DFT results

ordered MgSe0.25Te0.75 (P3m1), biaxial ε_∥ = +0.75%, (0001) plane; PET-OMat-S (machine-learned potential); volume per atom 32.8 Å³ per atom
ordered WS0.5Se1.5 (P3m1), biaxial ε_∥ = -0.75%, (0001) plane; PET-MAD-S 1.6+D3(BJ) (machine-learned potential); volume per atom 19.8 Å³ per atom
Ba3Al2Sn2 (Immm), biaxial ε_∥ = +1.6%, (001) plane; GGA-PBEsol; volume per atom 35.4 Å³ per atom; vs experimental value: unstrained Ba3Al2Sn2 (Immm): volume 35.41 Å³/atom (diffraction)
manganese monoselenide (I-4m2), biaxial ε_∥ = -2.4%, (110) plane; WC; volume per atom 22.7 Å³ per atom; vs experimental value: unstrained MnSe (P63mc): volume 24.70 Å³/atom (diffraction)
Ca2CoAg (P4/mmm); optB88-vdW; volume per atom 21.7 Å³ per atom
Cu3Au-type AuAg3; rSCAN; volume per atom 17.3 Å³ per atom
NaPb3 (P4/mmm), biaxial ε_∥ = -0.75%, (110) plane; SevenNet-0 (machine-learned potential); volume per atom 30.1 Å³ per atom; vs experimental value: unstrained NaPb3 (Pm-3m): volume 29.13 Å³/atom (diffraction)
CoNi2Cu (P4mm); EAM (force field); volume per atom 11.2 Å³ per atom
ZrNbN2 (P4/mmm), biaxial ε_∥ = -0.5%, (001) plane; GGA-PBE; volume per atom 11.4 Å³ per atom
IrCoNiSi6 (I4mm), under an applied pressure of 6 GPa; GGA-PBE; volume per atom 13.4 Å³ per atom
demicheleite-(Cl) (bismuth thiochloride); PBE+D3(BJ); volume per atom 25.3 Å³ per atom; vs experimental value: volume 25.33 Å³/atom (diffraction)
BiGaO3 (R3c), biaxial ε_∥ = -1.5%, (0001) plane; PET-OMAD-S (machine-learned potential); volume per atom 11.8 Å³ per atom
BaCaZr2O6 (P4/mmm), under an applied pressure of 5 GPa; GGA-PBEsol; volume per atom 13.8 Å³ per atom
ScZrCo2In (Cmmm); PET-OMat-S (machine-learned potential); volume per atom 17.1 Å³ per atom
shandite-type Co3Sn2S2, biaxial ε_∥ = -2%, (11-20) plane; DFT-LDA; volume per atom 14.4 Å³ per atom; vs experimental value: unstrained Co3Sn2S2 (R-3m): volume 15.54 Å³/atom (diffraction)
EuMoB3 (P2_1/m); PBE+U; volume per atom 12.0 Å³ per atom